DFT results

| Compound | Space group | Functional | Result | expt. |
|---|---|---|---|---|
| elpasolite YNaCs2F6 | Fm-3m | DFT-r2SCAN | net magnetic moment 0.00 μB/atom | - |
| Rb2Fe3Te4 | Ibam | r²SCAN+rVV10 | largest atomic moment 3.28 μB; magnetisation 0.00 T; lead of parallel spins over the best other order -145 meV per magnetic atom | - |
| sulvanite-type NbCu3S4 | - | DFT-r2SCAN | electronic permittivity by r2SCAN 6.29 | - |
| Sc2Ti5B8O2 | Immm | DFT-r2SCAN | bulk modulus 227 GPa | - |
| H2SiO | P-4 | r²SCAN+D4 | net magnetic moment 0.00 μB/atom | - |
| TaTlCl6 | P-3m1 | DFT-PBE | volume 50.5 Å³/atom | - |
| CuYOSe | P4mm | a Pourbaix diagram (r²SCAN+rVV10, with tabulated energies of ions and oxides) | largest share of its atoms other than O and H that dissolve or leave as gas at pH 7 from −0.7 to 0.7 V 67 %; volume of the solids with oxygen that it turns into where it is least stable at pH 7 from −0.7 to 0.7 V, over its own 0.3; largest driving force to decompose in water at pH 7 from −0.7 to 0.7 V 0.39 eV per atom | - |
| TcNiF6 | I4/m | r²SCAN+U | computed least direct gap 3.33 eV | - |
| HfO2 | Pca21 | DFT-HSE06 | formation energy -3.61 eV/atom | HfO2 (P21/c): formation enthalpy = -1145 kJ/mol, or -3.955 eV/atom (298 K, Barin thermochemical tables) |
| CrCdKF5 | Pmmm | r²SCAN+U | formation energy -2.63 eV/atom | - |
| Ta2ZnBa3O9 | P-3m1 | DFT-r2SCAN | density 7.92 g/cm³; energy above competing phases -45 meV/atom; cohesive energy 6.38 eV/atom | density = 7.92 g/cm³ (1:2 ordered hexagonal perovskite, theoretical density from lattice parameters) |
| BaMn2O2(AsO4) | I4mm | DFT-r2SCAN | net magnetic moment 0.00 μB/atom | - |